With rev-vdW-DF2, we obtain for Pt3Be2Te2 [R-3m] a net moment of 0.00 μB/atom.

Calculations on monoclinic CdGe$_2$O$_5$ [C2/c] with r2SCAN yield a net moment of 0.00 μB/atom.

As measured, FePO4 (Pnma) has an ordered moment of 4.15 μB (for Fe, at 2 K, by neutron diffraction, on a powder). Calculations on FePO4 [C2/c] with r²SCAN+U yield a largest atomic moment of 3.90 μB, a magnetisation of 0.00 T and a lead of parallel spins over the best other order of -24 meV per magnetic atom.

Calculations on Ba3Rh9Zn2In4 [Cmmm] with r2SCAN yield a net moment of 0.00 μB/atom.